{"formula": "Zn3As2", "sg": "#206", "case": "under biaxial strain of +2% in the (001) plane, other dimensions fixed", "expt.": "unstrained Zn3As2 (α): band gap = 0.93 eV (298 K)", "xc": "B3LYP", "remark": "doubtful: the step to a band edge, which was taken from another method's bands, may not hold here", "calculated energy band gap [eV]": 0.87}
{"formula": "KLaHfPbO6", "sg": "#216", "xc": "r²SCAN", "calculated energy band gap [eV]": 3.26}
{"formula": "InGaTe2", "sg": "R3m", "xc": "HSE06@PBE", "calculated energy band gap [eV]": 0.58}
{"formula": "Nb2MoN3", "sg": "#187", "xc": "HSE06", "calculated energy band gap [eV]": 0.00}
{"formula": "Ti2S3Se", "case": "atomically thin sheet, uniaxial Δa/a0 = -2%, with a the shortest lattice vector", "xc": "r²SCAN", "calculated energy band gap [eV]": 0.30}
{"formula": "Sn3Ge4Si3", "sg": "#8", "xc": "HSEsol", "calculated energy band gap [eV]": 0.65}
{"formula": "InTe", "sg": "#194", "expt.": "InTe (P63/mmc): band gap = 1.8 eV (film, 2 layers, scanning tunnelling spectroscopy)", "xc": "HSE06", "calculated energy band gap [eV]": 0.72}
{"formula": "Ga2AlPAs2", "sg": "#119", "case": "uniaxially strained by +1.5% along [100]", "xc": "GGA-PBE", "calculated energy band gap [eV]": 1.29}